DFT results

| Compound | Space group | System | Theory | Remark | Result | experiment |
|---|---|---|---|---|---|---|
| NdNi5Sn | P63/mmc | - | DFT (PBE) | - | lattice constant a 4.917 Å; lattice constant c 19.70 Å | a = 4.911, c = 19.753 Å (14.8 K, neutron powder diffraction) |
| NiPd | R-3m, #166 | - | MACE-MPA-0 (machine-learned potential) | - | volume 13.4 Å³/atom | - |
| ordered Si0.5Ge0.5 | R-3m, #166 | - | MS2 | without LO-TO splitting | top optical phonon 505 cm-1 | Si0.5Ge0.5 (diamond-type random alloy, Fd-3m): highest zone-centre phonon 490 cm⁻¹ (film, 300 K, Raman scattering) |
| MgHg2PbO4 | Pmmm | at 3 GPa | DFT (PBE) | - | volume 14.1 Å³/atom | - |
| Sr2HfSnO6 | C2/m, #12 | at 4.5 GPa | DFT (PBE) | - | longest distance from Sn to its first shell of neighbours 2.070 Å; change in volume -2.789 % | - |
| In4NSb3 | P-4m2 | - | DFT-LDA | - | volume 28.0 Å³/atom | - |
| NaMnF3 | Pm-3m, #221 | - | r2SCAN meta-GGA | not the ground state | largest spin moment on one atom 4.620 μB | - |
| 1T-TiS2 | P-3m1 | +2% biaxial strain in the (0001) plane, other dimensions held | DFT-LDA | without LO-TO splitting | top optical phonon 368 cm-1 | - |